First-principles data

gamma′-NbCo$_3$ by PBEsol → bulk modulus K 262 GPa
VB2 [P6/mmm], on the lattice of TaB2 by PBEsol → bulk modulus K 147 GPa; vs experimental value: VB2 (P6/mmm): bulk modulus 262 GPa (high-pressure X-ray diffraction)
ordered Mg$_{0.5}$Zn$_{0.5}$O [Cm] by rigid-ion Morse (force field) → bulk modulus K 134 GPa
HTlO$_2$ [Pa$\bar{3}$] by PET-OMat-S+D3(BJ) (machine-learned potential) → bulk modulus K 121 GPa
Al$_2$B$_3$N$_4$P [Imm2] by PBE → bulk modulus K 227 GPa
Pb$_2$GeS$_2$Se [P3m1] by PET-OMAD-S (machine-learned potential) → bulk modulus K 51 GPa
hexagonal-diamond Ge [P63/mmc] by AM05 → bulk modulus K 69 GPa; vs experimental value: Ge (Fd-3m): bulk modulus 77 GPa (298 K)
In$_3$GaAl$_2$N$_6$ [P3m1], P3m1 ordering, 12% unlike pairs by PET-OMat-S (machine-learned potential) → bulk modulus K 144 GPa
RbLaHf$_2$S$_6$ [P4/mmm] by SevenNet-l3i5 (machine-learned potential) → bulk modulus K 79 GPa
γ-Ni by EAM (force field) → bulk modulus K 181 GPa; vs experimental value: bulk modulus 180 GPa (fcc, approximate value)
TaZr$_2$N$_3$ [I4/mmm] by PET-OMat-S (machine-learned potential) → bulk modulus K 263 GPa
YPd$_2$Si$_2$ [I4/mmm] by PET-MAD-S 1.6 (machine-learned potential) → bulk modulus K 129 GPa
NbW$_2$ [Fmmm] by PBE → bulk modulus K 257 GPa
Hf5Ti3N8 [C2/m] by MACE-MPA-0 (machine-learned potential) → bulk modulus K 262 GPa
Zr$_2$MoN$_3$ [P$\bar{3}$m1] by PET-OMAD-S (machine-learned potential) → bulk modulus K 266 GPa
Sc$_2$CoZn$_4$Pb$_4$ [Pmm2] by SevenNet-l3i5 (machine-learned potential) → bulk modulus K 59 GPa
Co3Au3O8 [R32] by PET-OMat-S (machine-learned potential) → bulk modulus K 115 GPa
NbC [P63/mmc] by PET-OMAD-S (machine-learned potential) → bulk modulus K 285 GPa; vs experimental value: NbC (Fm-3m): bulk modulus 320 GPa (298 K, isothermal)
CdHg$_2$S$_3$ [C222] by MACE-MPA-0 (machine-learned potential) → bulk modulus K 49 GPa
TlNaTiF6 [F-43m] by PBE → bulk modulus K 31 GPa
Hg3S2Se [Imm2], on the lattice of Cd3S2Se by PBEsol → bulk modulus K 65 GPa
Sr$_3$SnTiO$_7$ [I4mm] by rigid-ion Morse (force field) → bulk modulus K 129 GPa
ZrMoN$_2$ [R$\bar{3}$m] by PET-OMat-S (machine-learned potential) → bulk modulus K 287 GPa
In$_3$P$_2$Sb [Imm2] by PBE+D3(BJ) → bulk modulus K 55 GPa
delta-TaN by AM05 → bulk modulus K 361 GPa; vs experimental value: TaN (phase not stated): bulk modulus 288 GPa
Pb2Si3 [C2/m] by PET-OMat-S (machine-learned potential) → bulk modulus K 49 GPa
rock salt ScN [Fm$\bar{3}$m], constrained to the HfN lattice by PBEsol → bulk modulus K 192 GPa; vs experimental value: ScN (Fm-3m): bulk modulus 221 GPa (powder, synchrotron XRD in a diamond anvil cell to 53.9 GPa)
InAl3AsSb3 [Cm] by PET-OMat-S (machine-learned potential) → bulk modulus K 49 GPa
Ga$_5$P$_2$As$_2$Sb [R3m] by GFN1-xTB (tight binding) → bulk modulus K 61 GPa
Ag$_3$Cu$_2$NiSn$_2$ [Pmm2] by PET-OMat-S (machine-learned potential) → bulk modulus K 90 GPa
AlB2-type HfB2 [P6/mmm] by SevenNet-l3i5 (machine-learned potential) → bulk modulus K 256 GPa; vs experimental value: bulk modulus 210 GPa (298 K, derived from measured Young's and shear moduli; common value for TiB2, ZrB2 and HfB2)
ZrTiNi$_2$Si$_4$ [Pm] by PET-OMat-S (machine-learned potential) → bulk modulus K 149 GPa